| Formula | Symmetry | System | expt. | Functional | Remark | Result |
|---|---|---|---|---|---|---|
| Ti$_{3}$Mn$_{3}$Cr$_{2}$ | R$\bar{3}$m | - | - | MACE-MPA-0 (machine-learned potential) | - | speed of sound (shear waves, polycrystal) 3.155 km/s; Debye temperature from elastic wave velocities 448.6 K |
| PtNi3Cu2Al4 | P3m1 | - | - | DFT (PBEsol) | - | bulk modulus B$_{0}$ 150 GPa |
| BaLaNO | Pmc2$_{1}$ | - | - | hybrid DFT (HSE06) | - | lattice parameter a 4.256 Å; lattice parameter b 7.374 Å; cell parameter along the c axis 6.045 Å |
| TaTe$_{2}$ | P$\bar{6}$m2 | 2D form, 2 layers | bulk TaTe2 (C2/m): band gap 0 eV (metallic, no gap) | OFR2 | - | theoretical band-gap energy 0.0 eV |
| Co3Pd2Ni3 | R3m | (11-20) surface, 6.4 Å film | - | DFT (r2SCAN) | - | mean nearest-neighbour (NN) spacing 2.406 Å; film thickness (nucleus to nucleus) 5.534 Å; separation of the closest pair of atoms 2.282 Å |
| ordered Mg$_{0.5}$Zn$_{0.5}$O | Cmmm | - | Mg0.5Zn0.5O (alloy, P63mc): band gap 4.5 eV (film) | hybrid DFT (HSE06) | - | theoretical widest DOS gap near the Fermi level E$_{F}$ 3.691 eV; theoretical highest occupied to lowest unoccupied eigenvalue gap 3.691 eV |
| MgScSnN$_{3}$ | Cc | carbon substitutional on nitrogen ($\mathrm{C_{N}}$) (next to 1 Mg, 2 Sc and 1 Sn), 1 in 24 | - | BEEF-vdW | - | total spin moment per cell 0.998 μB; largest local magnetic moment (spin contribution) 0.323 μB |
| Mg$_{2}$Zr$_{2}$Zn | - | (001)-oriented film, about 10 Å thick (on the ordered crystal's own axes) | - | DFT (r2SCAN) | - | work function 2.9 eV |
| YB$_{6}$ | Pm$\bar{3}$m | vanadium substitutional on yttrium, 1 in 8 | - | DFT (r2SCAN) | - | substitution energy 3.6 eV |
| TaCoNiAl | F$\bar{4}$3m | - | - | HISS | - | average DOS within approximately ±0.2 eV of the Fermi level 0.699 states/eV per atom; mean Fermi speed 3.263 10⁵ m/s |
| Cs$_{2}$SnHg$_{2}$Te$_{4}$(010) slab | C2/m | 7.0 Å film | - | WC | - | electron affinity 2.7 eV |
| In$_{2}$GaAs$_{2}$Sb | P$\bar{3}$m1 | silicon substitutional on gallium ($\mathrm{Si_{Ga}}$), 1 in 4 | - | r2SCAN+rVV10 | doubtful: it includes the strain energy of another functional's geometry | substitution energy 0.6 eV |
| CuAgBiO$_{3}$ | Pc | - | - | DFT (r2SCAN) | - | bulk modulus B$_{0}$ 78 GPa |
| Cu$_{4}$Zn$_{2}$Ge$_{2}$SeS$_{3}$Te$_{4}$ | Cm | - | - | DFT (r2SCAN) | - | theoretical band-gap energy 0.0 eV |
| Rb$_{2}$NiH$_{4}$(100) slab | I4/mmm | 11.7 Å film | - | hybrid DFT (HSE06) | - | surface energy per unit area 0.2 J/m^2 |
| Zr$_{6}$GeSb$_{2}$ | P31m | neutral antimony vacancy defect ($\mathrm{Vac_{Sb}}$), 27-atom cell | - | hybrid DFT (HSE06) | - | average DOS within approximately ±0.4 eV of the Fermi level 0.459 states/eV per atom |
| Hf2NiGe2 | C2/m | - | - | DFT (PBEsol) | - | bulk modulus B$_{0}$ 162 GPa |
| Nb$_{3}$Si$_{2}$ | P4/mbm | antimony substitutional on silicon ($\mathrm{Sb_{Si}}$), 1 in 12 | - | DFT (PBEsol) | - | average DOS within approximately ±0.4 eV of the Fermi level 0.612 states/eV per atom |
| Sr$_{2}$PtZn$_{3}$Ga$_{4}$ | P$\bar{4}$m2 | neutral zinc vacancy defect ($\mathrm{Vac_{Zn}}$) (4-fold site), 30-atom cell, from the pure elements | - | DFT (PBEsol) | - | defect formation enthalpy ΔH$_{f}$ 0.7 eV |
| Zr$_{2}$V$_{3}$Mn | R$\bar{3}$m | hafnium substitutional on zirconium ($\mathrm{Hf_{Zr}}$), 1 in 8 | - | PBEsol+DMFT | - | largest local d moment surviving at long times in the paramagnet 0.295 μB; largest instantaneous d-shell magnetic moment 1.996 μB |
| Ta2IrRu5Si4 | I4/mmm | - | - | rev-vdW-DF2 | - | average volume per atom 14 Å³/atom |
| HgZn$_{2}$Te$_{3}$(11$\bar{2}$0) slab | P3m1 | 4.4 Å film | - | DFT (PBEsol) | - | theoretical minimum vertical band gap 1.919 eV |
| Heusler HfNi2Al | Fm-3m | (110) surface, 10.6 Å film | bulk HfNi2Al (Fm-3m): band gap 0 eV (a metal, no gap) | TM | - | theoretical band-gap energy 0.0 eV |
| AuN2Se | P-1 | - | - | r2SCAN+rVV10 | - | m$_{h}$* (harmonic average over directions) 1.802 m_e |
| TaNbMoP$_{3}$(010) slab | Cm | 8.2 Å film | - | hybrid DFT (HSE06) | - | work function 4.2 eV |
| GaAlNAs(110) slab | P222$_{1}$ | 10.7 Å film | - | DFT (LDA) | - | IP 5.0 eV |
| Pd$_{4}$AgAu$_{3}$Zn$_{2}$ | Amm2 | - | - | DFT (r2SCAN) | - | average volume per atom 16 Å³/atom |
| VMo$_{2}$TaS$_{8}$ | Imm2 | - | - | HISS | - | largest local magnetic moment (spin contribution) 1.610 μB |
| ordered MgSe$_{0.25}$Te$_{0.75}$(11$\bar{2}$0) slab | R3m | 8.9 Å film | - | hybrid DFT (HSE06) | - | electron affinity 3.1 eV |
| Mg$_{4}$CdZn$_{3}$O$_{8}$ | P3m1 | neutral oxygen vacancy defect ($\mathrm{Vac_{O}}$) (site 2 of 8), 48-atom cell | - | vdW-DF3-opt1 | - | theoretical widest DOS gap near the Fermi level E$_{F}$ 1.010 eV; theoretical highest occupied to lowest unoccupied eigenvalue gap 1.010 eV |
| ZrTi3Pd12 | P4/mmm | neutral Pd vacancy (site 2 of 5), 32-atom cell | - | DFT (PBEsol) | - | average DOS within approximately ±0.4 eV of the Fermi level 0.835 states/eV per atom |
| BaLaTi$_{2}$O$_{6}$ | P4/mmm | neutral titanium vacancy defect ($\mathrm{Vac_{Ti}}$), 30-atom cell, from the pure elements | - | DFT (r2SCAN) | - | defect formation enthalpy ΔH$_{f}$ 6.7 eV |